First-principles data

orthorhombic palladium boride (Pd<sub>2</sub>B) (Pnnm); DFT (PBEsol); volume: 12 Å³/atom [measured: volume = 12.47 Å³/atom (diffraction)]
monoclinic W<sub>3</sub>Se<sub>5</sub>Te (Cm); PET-OMat-S+D3(BJ) (machine-learned potential); volume: 21 Å³/atom
orthorhombic ZnBeTeSe (Pmc2<sub>1</sub>); PBEsol+D3(BJ); volume: 21 Å³/atom
tetragonal Ba-Sr-Ca compound BaSr<sub>2</sub>Ca<sub>3</sub> (P4/mmm); PET-MAD-S 1.6 (machine-learned potential) (remark: doubtful: it relaxed to a cell whose proportions differ from the given one's by over 8%); volume: 50 Å³/atom
Au3In2Bi2 (C2/m); DFT (PBEsol); volume: 24 Å³/atom
monoclinic strontium magnesium carbide (Sr<sub>3</sub>MgC<sub>8</sub>) (Cm); r2SCAN meta-GGA; volume: 18 Å³/atom
hexagonal Ba<sub>2</sub>Li<sub>2</sub>PSb (P-6m2); r2SCAN meta-GGA; volume: 29 Å³/atom
rock salt CrN; PET-OMat-S (machine-learned potential) (remark: not the ground state); volume: 9 Å³/atom [measured: volume = 8.92 Å³/atom (diffraction)]
orthorhombic Ni-Sn-In compound Ni<sub>3</sub>Sn<sub>2</sub>In (Cmcm); DFT (PBEsol); volume: 17 Å³/atom
cubic lanthanum chromium fluoride (LaCrF<sub>6</sub>) (Fm-3m); DFT (PBEsol); volume: 19 Å³/atom
tetragonal Mg-Sc-Sn compound MgSc<sub>2</sub>Sn<sub>2</sub> (P4/mbm); r2SCAN meta-GGA; volume: 23 Å³/atom
trigonal TaSiGe (P3<sub>1</sub>12); mBEEF; volume: 15 Å³/atom
tetragonal cesium silver fluoride (CsAgF<sub>3</sub>) (I4/mcm); DFT (PBEsol); volume: 17 Å³/atom [measured: volume = 17.94 Å³/atom (diffraction)]
A15 PbNb<sub>3</sub> (Pm-3n); PET-OMat-S (machine-learned potential); volume: 20 Å³/atom [measured: volume = 18.30 Å³/atom (diffraction)]
Ag6SnBi (P4/mmm); mBEEF; volume: 20 Å³/atom
tetragonal Ag<sub>2</sub>MgGeS<sub>4</sub> (I-4); DFT (PBEsol); volume: 22 Å³/atom
orthorhombic ordered K<sub>0.2</sub>Na<sub>0.8</sub>I (Immm); PET-OMat-S (machine-learned potential); volume: 37 Å³/atom
Li3TaO4 (I-43m); MACE-MPA-0 (machine-learned potential); volume: 10 Å³/atom [measured: Li3TaO4 (C2/c): volume = 9.39 Å³/atom (diffraction)]
orthorhombic Zr-W compound Zr<sub>3</sub>W<sub>2</sub> (Fmmm); r2SCAN meta-GGA; volume: 20 Å³/atom
Rb2Cu2Mn2Te3S (C2); r2SCAN meta-GGA (remark: not the ground state); volume: 28 Å³/atom
hexagonal Co-Cu-Pd compound Co<sub>12</sub>CuPd<sub>3</sub> (P-6m2); r2SCAN meta-GGA; volume: 12 Å³/atom
monoclinic CuAsO<sub>2</sub> (C2); r2SCAN meta-GGA; volume: 15 Å³/atom
tetragonal lanthanum palladium phosphide (La<sub>2</sub>Pd<sub>4</sub>P<sub>3</sub>) (I-4m2); MACE-MPA-0 (machine-learned potential); volume: 19 Å³/atom
rubidium potassium iodide (RbK2I3) (P-3m1, No. 164); DFT (PBEsol); volume: 45 Å³/atom
hexagonal barium gallium oxide (BaGa<sub>4</sub>O<sub>7</sub>) (P6<sub>3</sub>/m); HSE06 hybrid DFT; volume: 13 Å³/atom
tetragonal tantalum selenide (Ta<sub>5</sub>Se<sub>4</sub>) (I4/m); PET-MAD-S 1.6 (machine-learned potential); volume: 18 Å³/atom
rhombohedral Mg<sub>2</sub>AlSbO<sub>6</sub> (R3); SevenNet-l3i5+D3(BJ) (machine-learned potential); volume: 10 Å³/atom
D019 Ir<sub>3</sub>Mo; DFT-LDA; volume: 14 Å³/atom [measured: volume = 14.29 Å³/atom (diffraction)]
tetragonal hafnium cobalt germanide (HfCoGe<sub>2</sub>) (P4/nmm); DFT (PBEsol); volume: 15 Å³/atom
monoclinic cobalt germanide (Co<sub>2</sub>Ge<sub>3</sub>) (C2/c); DFT (PBEsol); volume: 14 Å³/atom
BiSbSTe2 (Cm); rev-vdW-DF2; volume: 31 Å³/atom
Nb4BC7 (P-6m2); HISS; volume: 9 Å³/atom